Computed values

formula & symmetry & method & result & experiment \\
\hline
Ce1 Cs1 Li1 S3 & P2_1/m, No. 11 & r2SCAN+rVV10 & C11 32.1 GPa; C12 19.4 GPa; C13 20.6 GPa; C22 73.3 GPa; C23 16.1 GPa; C33 54.1 GPa & - \\
La2CoMnO6 & P21/c & r2SCAN+U shifted to the HSE06 gap & long-wavelength refractive index 2.42; ε_∞ 5.86; RI at 589 nm 2.62; birefringence Δn at long wavelengths 0.024; birefringence Δn at 589 nm 0.027; absorption threshold for vertical transitions at α = 1 μm⁻¹ 3.04 eV & electronic permittivity = 3.84 (monoclinic double perovskite, ceramic, 300 K, infrared reflectivity) \\
Li3Ga(BO3)2 & P-1 & r2SCAN shifted to the HSE06 gap & refractive index at 38° from [001] at a wavelength of 589 nm 1.58; refractive index at 589 nm for light polarized at 15° to a 1.64; refractive index at 52° from [001] at a wavelength of 589 nm 1.65 & - \\
LaMn4Si2 & Cmmm & DFT-r2SCAN & average Bader volume per La atom 21.7 Å3; average Bader volume per Mn atom 14.8 Å3; average Bader volume per Si atom 21.7 Å3 & - \\
Sr6AuN & C2/m & r2SCAN+rVV10 & E_f -0.4 eV/atom & - \\
Ag1 Ga1 La4 O1 & Cmcm, No. 63 & DFT-r2SCAN & E_f -1.1 eV/atom & - \\
SrCu2Zn & Pmmn & DFT-r2SCAN & average Bader volume per Sr atom 21.6 Å3; average Bader volume per Cu atom 19.9 Å3; average Bader volume per Zn atom 20.9 Å3 & - \\
CsSbSe2 & P21/c & r2SCAN+rVV10 shifted to the HSE06 gap & refractive index at 589 nm for light polarized at 16° to a 2.62; refractive index n along [010] at λ = 589 nm 3.06; refractive index at 29° from [001] at a wavelength of 589 nm 3.44 & - \\
Li3 Nd2 Sm1 Te6 & C2/m, No. 12 & r2SCAN+rVV10 & E_f -1.5 eV/atom & - \\
Al5 Pt1 Zr1 & P4/mmm, No. 123 & DFT-r2SCAN & shear modulus 68.2 GPa; Young's modulus (Y) 173 GPa; Poisson coefficient 0.27; crystallographic density D_x 5.82 g/cc; incompressibility K 123 GPa; A^U 0.18 & - \\
Ag2 K2 S4 Zr1 & C222, No. 21 & r2SCAN+rVV10 & volume 26 Å3/atom & - \\
Ca2 P3 Pt7 Y1 & I-4m2, No. 119 & DFT-r2SCAN & Pt–P nearest-neighbor distance 2.29 Å; Y–Pt nearest-neighbor distance 2.89 Å; Ca–P nearest-neighbor distance 3.02 Å & - \\
Au1 F6 Sb1 & P-1, No. 2 & DFT-r2SCAN & electron DOS effective mass 0.86 m_e; effective density of states in the conduction band at 300 K 2e+19 per cm³; energy difference between the first and second conduction bands 3.27 eV; hole effective mass 6.8 m_e; density of states effective mass of holes 8.2 m_e; effective density of states in the valence band at 300 K 5.9e+20 per cm³ & - \\
Hf1 Pd7 Sb2 & I4/mmm, No. 139 & DFT-r2SCAN & Pd–Sb nearest-neighbor distance 2.69 Å; Hf–Pd nearest-neighbor distance 2.80 Å; nearest-neighbour spacing d(Pd–Pd) 2.80 Å & - \\
F7 K2 Rb1 Zn2 & I4/mmm, No. 139 & DFT-r2SCAN & electron DOS effective mass 0.51 m_e; effective density of states in the conduction band at 300 K 9.2e+18 per cm³; energy difference between the first and second conduction bands 1.50 eV; hole effective mass 1.6 m_e; density of states effective mass of holes 4.3 m_e; effective density of states in the valence band at 300 K 2.2e+20 per cm³ & - \\
Mg3 Pt12 Ti1 & P4/mmm, No. 123 & DFT-r2SCAN & titanium electric field gradient (V_zz) -0.44 ×10²¹ V/m²; (V_xx − V_yy)/V_zz at the Ti site 0.00; Ti quadrupolar coupling constant C_Q (absolute value) 2.61 MHz; max. NQR freq. (Ti) 0.559 MHz & - \\